Calculated properties

[SevenNet-l3i5 (machine-learned potential)] ilmenite-type LiTaO3: mean atomic volume = 11.6 Å3/atom [experiment: LiTaO3 (R3c): volume 10.56 Å³/atom (diffraction)]
[PET-OMat-S+D3(BJ) (machine-learned potential)] GaAlNP in P3m1: mean atomic volume = 14.9 Å3/atom
[PET-OMat-S (machine-learned potential)] Ga3PAsSb in Cm: mean atomic volume = 24.8 Å3/atom
[PET-OMAD-S (machine-learned potential)] AlSb in F-43m: mean atomic volume = 29.2 Å3/atom [experiment: volume 28.86 Å³/atom (diffraction)]
[PET-OMAD-S (machine-learned potential)] GeSi2N4 in Cc, -1% biaxial strain in the (010) plane: mean atomic volume = 10.0 Å3/atom
[PET-OMat-S (machine-learned potential)] Ag3CuIn4 in Pmm2, -0.75% biaxial strain in the (001) plane: mean atomic volume = 20.7 Å3/atom
[GFN1-xTB (tight binding)] 24R-SiC in R3m: mean atomic volume = 11.3 Å3/atom [experiment: volume 10.37 Å³/atom (24-layer polytype, diffraction)]
[LDA] Sn6SSe2Te3 in C2/m, -1% biaxial strain in the (001) plane: mean atomic volume = 27.2 Å3/atom
[revPBE+D3(BJ)] CuAu-ordered GaAlN2 in P-4m2: mean atomic volume = 10.8 Å3/atom
[PBEsol] GeGa2S4 in I-4m2: mean atomic volume = 18.2 Å3/atom
[PET-OMAD-S (machine-learned potential)] MoSiC2 in Pm, Pm order with 50% unlike pairs: mean atomic volume = 11.4 Å3/atom
[PBE] MgZn2PSb in P4mm: mean atomic volume = 22.4 Å3/atom